{"compound": "tetragonal Ru3CoNi2Al6", "space_group": "I4/mmm, #139", "method": "optB88-vdW", "density of states within about 0.4 eV of the Fermi level [states/eV per atom]": 0.274}
{"compound": "Mg2AuAg", "space_group": "Fm-3m", "system": "(110) surface, 11.5 Å film", "method": "DFT (PBEsol)", "work function [eV]": 4.1}
{"compound": "(100)-oriented tetragonal GaAl2N3 surface", "space_group": "I-4m2, #119", "system": "9.4 Å thick", "method": "DFT (r2SCAN)", "surface energy [J/m2]": 2.3}
{"compound": "tetragonal MgScPd6", "space_group": "P4/mmm, #123", "system": "neutral antisite palladium on the magnesium sublattice (Pd_{Mg}), supercell of 32 atoms", "method": "HSE12s", "density of states within about 0.4 eV of the Fermi level [states/eV per atom]": 0.532}
{"compound": "USbS", "space_group": "P4/nmm", "method": "DFT (PBEsol)", "lattice constant a [Å]": 3.998, "lattice constant c [Å]": 8.213, "observed": "a = 3.937, c = 8.53 Å (ZrSiS type)"}
{"compound": "La3RuSn", "system": "thin film exposing the (010) face, roughly 7 angstroms thick, using the ordered phase's crystallographic axes, outermost lanthanum atoms replaced by lutetium", "method": "BEEF-vdW", "work function [eV]": 3.2}
{"compound": "tetragonal NbIr2Rh", "space_group": "P4/mmm, #123", "method": "vdW-DF-cx", "density of states within about 0.4 eV of the Fermi level [states/eV per atom]": 0.485}
{"compound": "hexagonal Ti6CSb2", "space_group": "P-62m, #189", "system": "substitutional silicon on the carbon site (Si_{C}), 1-in-6 replacement", "method": "DFT (r2SCAN)", "lattice constant a [Å]": 6.977, "lattice constant c [Å]": 3.507, "mean distance from the doped site to its 9 nearest neighbours [Å]": 2.581, "change in volume per atom [%]": 1.709}
{"compound": "monoclinic SnGe7Se7Te", "space_group": "Pm, #6", "system": "neutral antisite germanium on the selenium sublattice (Ge_{Se}) (site 2 of 7), supercell of 32 atoms", "method": "rVV10", "calculated gap between filled and empty levels [eV]": 0.084}
{"compound": "orthorhombic PtAgCuAl3", "space_group": "Pmm2, #25", "method": "r2SCAN+SOC", "density of states within about 0.4 eV of the Fermi level [states/eV per atom]": 0.384}
{"compound": "(100)-oriented monoclinic Mg2Cd3Te5 surface", "space_group": "C2, #5", "system": "20.4 Å thick", "method": "DFT (PBEsol)", "calculated band gap [eV]": 1.0, "observed": "Cd0.6Mg0.4Te (alloy, F-43m): band gap 2.35 eV (film, 5 K)"}
{"compound": "hexagonal V2GaC", "space_group": "P63/mmc, #194", "system": "substitutional arsenic on the gallium site (As_{Ga}), 1-in-8 replacement", "method": "PBEsol+DMFT", "largest lasting moment of a d shell in the paramagnet [μB]": 0.143, "largest instantaneous moment of a d shell [μB]": 1.797}
{"compound": "tetragonal NaAlSi", "space_group": "P4/nmm, #129", "method": "DFT-LDA", "density of states within about 0.4 eV of the Fermi level [states/eV per atom]": 0.150}
{"compound": "Zr2Co2Al", "space_group": "Immm", "system": "(100) surface, 4.0 Å film", "method": "DFT-LDA", "work function [eV]": 4.3}
{"compound": "monoclinic Ti2MnTe6", "space_group": "C2/m, #12", "system": "atomically thin sheet, layer count 2", "method": "r2SCAN+rVV10", "density of states within about 0.2 eV of the Fermi level [states/eV per atom]": 0.363, "spin polarisation near the Fermi level [%]": 53.96, "largest spin moment on one atom [μB]": 3.621}
{"compound": "monoclinic Nb3W2", "space_group": "C2/m, #12", "method": "DFT (r2SCAN)", "volume [Å³/atom]": 17}